Computed values

With r2SCAN, we obtain for La2FeAlO6 [P4/mmm] a net spin moment of 0.5 μB/atom.

Calculations on Cr₄AlSnC₂ [P6̄m2, #187] (biaxially strained by +1.2% in the (0001) plane) with PBEsol yield a net spin moment of 0.2 μB/atom.

Calculations on FeCoPt [I4mm, #107] (in the FeCoNi lattice) with revTPSS yield a net spin moment of 1.5 μB/atom.

Experiment gives unstrained Ni2MnIn (Fm-3m) a saturation moment per atom of 1.028 μB (5 K, SQUID magnetometry). Calculations on Ni₂MnIn [Fm3̄m, #225] (biaxially strained by -1.6% in the (001) plane) with PBEsol yield a net spin moment of 1.1 μB/atom.

Calculations on LiTiV₂O₆ [Cm, #8] (biaxially strained by -0.8% in the (100) plane) with PBE+U yield a net spin moment of 0.3 μB/atom.

With LDA, we obtain for BaCo₂AsPO₈ [R3, #146] ((0001) biaxial strain, ε∥ = -3%, ε⊥ = 0) a net spin moment of 0.5 μB/atom.

Calculations on CrPdOSe [Pm, #6] with PBE yield a net spin moment of 0.0 μB/atom.

When unstrained Fe (Im-3m) is measured, the saturation moment per atom is 2.22 μB (from saturation magnetisation). Calculations on bcc iron (uniaxial strain ε = +2.4% along [001]) with PBEsol yield a net spin moment of 2.1 μB/atom.

In experiments on Mn3Ga (cubic D0_3, Fm-3m), the saturation moment per atom is 0.133 μB (film, 300 K, on V-buffered MgO, possible atomic disorder). Calculations on cubic Mn₃Ga [Fm3̄m, #225] with PBEsol (remark: not the ground state) yield a net spin moment of 0.7 μB/atom.

Calculations on Cs₃Mn₂CrF₁₂ [Amm2, #38] with HSEsol yield a net spin moment of 0.6 μB/atom.

With PBE+D3(BJ), we obtain for WTi2ReS8 [P-6m2] (+1.6% biaxial strain in the (0001) plane) (remark: doubtful: the cells may be in different spin or electronic states, so their differences needn't come from the stated change) a net spin moment of 0.0 μB/atom.

Calculations on Cr₂FeCoO₆ [R3, #146] with r2SCAN yield a net spin moment of 1.1 μB/atom.